{"formula": "In4Ga3As6Sb", "sg": "R3m", "xc": "DFT-PBEsol", "energy of formation [eV/atom]": -0.2}
{"formula": "Ir2TiGa", "sg": "Fm-3m", "xc": "DFT (r2SCAN)", "volume [Å³/atom]": 14}
{"formula": "Hf2ZrVN4", "sg": "Pmmm", "case": "under 6 GPa", "xc": "hybrid DFT (HSE06)", "computed band gap [eV]": 0.0}
{"formula": "Sn4ZnTe5", "sg": "I4", "xc": "DFT-PBEsol", "volume [Å³/atom]": 29}
{"formula": "MgCdZnHgTe4", "sg": "Pmm2", "xc": "mBJ", "hole mass (harmonic mean over directions) [m_e]": 0.351}
{"formula": "Zr6SiGe5", "sg": "C2", "xc": "GAM", "density of states within about 0.4 eV of the Fermi level [states/eV per atom]": 0.339}
{"formula": "Hf3TiO2", "sg": "C2/m", "case": "on the lattice of Hf3ZrO2", "xc": "DFT (r2SCAN)", "density of states within about 0.4 eV of the Fermi level [states/eV per atom]": 0.399}
{"formula": "Co5Pd", "sg": "P4/mmm", "case": "+3% equibiaxial strain in (110)", "xc": "EAM (force field)", "volume [Å³/atom]": 12}
{"formula": "elemental bromine", "sg": "C2/m", "case": "under 4 GPa", "xc": "r²SCAN+rVV10", "volume [Å³/atom]": 27, "observed": "Br (Cmce) at ambient pressure: volume = 32.99 Å³/atom (170 K, diffraction)"}
{"formula": "MgSbTe2Br", "sg": "C2/m", "xc": "DFT-PBEsol", "transverse speed of sound in a polycrystal [km/s]": 1.711, "elastic Debye temperature [K]": 180.9}
{"formula": "Pb3S2Se", "sg": "C2/c", "xc": "DFT (LDA)", "remark": "doubtful: the gap is so narrow that the bands may be inverted", "mean electron mass [m_e]": 0.11}
{"formula": "Sb2S7", "sg": "P-1", "xc": "SG4", "mean electron mass [m_e]": 0.79}
{"formula": "MnCo4Pd4", "sg": "I4/mmm", "case": "at the lattice parameters of MnCo4Ni4", "xc": "DFT-PBEsol", "bulk modulus [GPa]": 413}
{"formula": "LiHfRhSn", "sg": "F-43m", "xc": "MACE-MPA-0 (machine-learned potential)", "volume [Å³/atom]": 16}
{"formula": "Pb2ZnSe2Te", "sg": "I-4m2", "xc": "SevenNet-0 (machine-learned potential)", "elastic constant C11 [GPa]": 37.91, "elastic constant C12 [GPa]": 22.28, "elastic constant C13 [GPa]": 32.44, "elastic constant C33 [GPa]": 55.28, "elastic constant C44 [GPa]": -3.14}
{"formula": "La2SnBr2", "sg": "R-3m", "case": "+2% equibiaxial strain in (0001)", "xc": "DFT (r2SCAN)", "computed smallest direct gap [eV]": 0.810}